Computed values

| Crystal | Space group | System | Functional | Remark | Result | experimental value |
|---|---|---|---|---|---|---|
| NiCu | - | (001) film, approximately 8 Å in thickness, {10-11}-oriented in the parent hexagonal frame, silver in place of the outermost copper | vdW-DF-cx | - | vacuum work function 4.06 eV | - |
| Fe3Ge | No. 221 | - | AM05 | - | near-Fermi-level density of states (DOS, window half-width ≈ 0.4 eV) 0.960 states/eV per atom; spin polarization near E_F -56.25 %; highest spin magnetic moment among all atomic sites 2.102 μ_B | ordered moment 2.2 μB (for Fe, by magnetisation measurements) |
| In6PAs4Sb | No. 156 | magnesium substitutional on indium (site 4 of 6), 1 out of 18 | PET-OMat-S (machine-learned potential) | - | substitutional energy -0.23 eV | - |
| BaIn2Te4 | No. 97 | neutral missing tellurium atom, 28-atom supercell, elemental reference states | HSE06 | - | energy of formation 1.94 eV | - |
| MnFe8Pt2Pd | No. 6 | neutral manganese antisite on the iron site (site 2 of 5), 24-atom supercell, elemental reference states | r2SCAN | not the ground state; doubtful: it includes the strain energy of another functional's geometry | energy of formation -0.18 eV | - |
| SrFeN2 | No. 14 | - | r2SCAN | - | formation enthalpy -0.51 eV/atom | - |
| (001)-oriented Fe2Pt2Ni5 surface | No. 12 | 18.7 Å thick film | r2SCAN | - | near-Fermi-level density of states (DOS, window half-width ≈ 0.2 eV) 0.846 states/eV per atom; spin polarization near E_F -64.73 %; highest spin magnetic moment among all atomic sites 3.282 μ_B | - |
| ordered BaSn0.75Ge2.25 | No. 8 | - | PBEsol | - | average volume per atom 25.2 Å3/atom | - |
| YAu2Si2 | No. 139 | arsenic substitutional on silicon, 1 out of 10 | r2SCAN | - | cell length a 4.263 Å; cell parameter along the c axis 10.27 Å; average bond length at the dopant site (5 nearest neighbors) 2.730 Å; lattice volume change on a per-atom basis 1.470 % | - |
| La2CuAl3 | No. 194 | neutral native aluminum interstitial, supercell of 36 atoms | r2SCAN | - | near-Fermi-level density of states (DOS, window half-width ≈ 0.4 eV) 0.492 states/eV per atom | - |
| RhCu | I41/amd | (100) surface, 11.1 Å film | SevenNet-l3i5 (machine-learned potential) | - | surface formation energy 1.63 J m-2 | - |
| ikunolite (Bi4S3) | No. 166 | selenium substitutional on sulfur (6-fold site), 1 out of 12 | vdW-DF2 | doubtful: it includes the strain energy of another functional's geometry | substitutional energy 0.37 eV | - |